Calculated properties

compound	space group	system	method	calculated bandgap energy [eV]	measured
Ba2Bi2Ca3O2	#115	-	HSE06	1.12	-
CGaMn2 MAX phase	-	-	MS1	0.00	-
LuSbI6	C2	-	RS-DDH	3.44	-
Mg2PN3	Cmc21	+2% biaxial strain in the (100) plane	PBEsol	3.41	unstrained Mg2PN3 (Cmc21): band gap = 5.3 eV (powder, N K-edge X-ray emission and absorption spectroscopy)
B3N2P	#119	(110) plane strained biaxially by -1.5%	GFN1-xTB (tight binding)	3.20	-
TiZn3Zr2	#123	-	SOGGA	0.00	-
BaBeCaSb2	#36	under biaxial strain of +1.6% in the (100) plane, other dimensions fixed	HSE06	0.72	-
SiTiZn2	#12	-	HSE06	0.00	-